First-principles data

crystal  space group  theory  remark  bulk over shear modulus  longitudinal sound speed [km/s]  transverse sound speed [km/s]  mean sound speed [km/s]  Debye temperature [K]  minimum lattice thermal conductivity [W/(m K)]  lab value
C₁₆H₁₂K₂N₄O₂₂U  P-1  r²SCAN+U  -  2.02  3.53  1.93  2.15  284  0.81  -
BaMn2P2  I4/mmm  r²SCAN  -  1.51  4.62  2.74  3.03  326  0.73  Debye temperature = 348 K (ThCr2Si2-type tetragonal, single crystal, calorimetric, low-temperature heat capacity)
Pd₅GeBi  P4/mmm  r²SCAN  metallic, and in good metals electrons carry most of the heat  3.76  4.16  1.84  2.08  242  0.66  -
Cu3Ti2Ta2O12  C2/m  r²SCAN  -  2.03  7.55  4.11  4.59  618  1.8  -
K₂Ga₃  I4/mmm  r²SCAN  -  1.31  3.92  2.41  2.66  263  0.54  -
BaCaCuS₃  C2/m  r²SCAN  -  2.10  3.94  2.13  2.37  245  0.55  -
Ca2MgSn3Te6  C2/m  r²SCAN+rVV10  -  1.72  3.78  2.16  2.40  227  0.45  -
Ba₂RhC₂  P-3m1  r²SCAN  metallic, and in good metals electrons carry most of the heat  4.44  3.76  1.57  1.77  184  0.47  -
IrF₄  P2₁2₁2₁  r²SCAN  -  1.71  3.34  1.91  2.13  273  0.74  -
Tl2PbHfSe4  C2/c  r²SCAN+rVV10  -  1.85  3.03  1.70  1.89  186  0.39  -
LaHTe  P-6m2  r²SCAN  -  1.43  4.38  2.63  2.91  304  0.66  -
K₃Mn₄F₁₂  Im-3m  r²SCAN+U  metallic, and in good metals electrons carry most of the heat  2.57  6.00  3.04  3.40  414  1.1  -
MnSi(BO₃)₂  R-3  r²SCAN+U  -  1.89  8.93  4.97  5.54  803  2.5  -
Pd₂AuGe₄  R-3m  r²SCAN  metallic, and in good metals electrons carry most of the heat  5.88  3.86  1.44  1.63  185  0.54  -
K6BaBr8  Fm-3m  r²SCAN+rVV10  -  1.83  2.83  1.59  1.77  157  0.30  -
Pb₂Zn₃(PO₄)₂(TeO₃)₂  P2₁/c  r²SCAN  -  2.25  4.25  2.25  2.51  312  0.85  -
RhPt₃Ge₄  Pm  r²SCAN  metallic, and in good metals electrons carry most of the heat  2.38  4.55  2.36  2.64  312  0.81  -
MnPd4Pt4  I4/mmm  r²SCAN  metallic, and in good metals electrons carry most of the heat  2.99  4.40  2.12  2.38  287  0.79  -
Sc₅Ni₂Ge  I4/mcm  r²SCAN  metallic, and in good metals electrons carry most of the heat  3.09  5.19  2.47  2.78  312  0.80  -
antiperovskite Y3TlC  Pm-3m  r²SCAN  metallic, and in good metals electrons carry most of the heat  1.18  5.12  3.23  3.55  368  0.78  -
Na₂AgF₆  P2₁/c  r²SCAN  -  1.63  3.23  1.88  2.08  257  0.67  -
BaYCuTe₂Se  Cmcm  r²SCAN+rVV10  -  1.62  3.82  2.22  2.46  240  0.49  -
SrPd2GeSi  I4mm  r²SCAN  metallic, and in good metals electrons carry most of the heat  2.21  4.59  2.44  2.73  303  0.74  -
Fe-langasite Ba₃Fe₃TaSi₂O₁₄  -  r²SCAN+U  -  2.32  5.32  2.78  3.11  380  1.0  -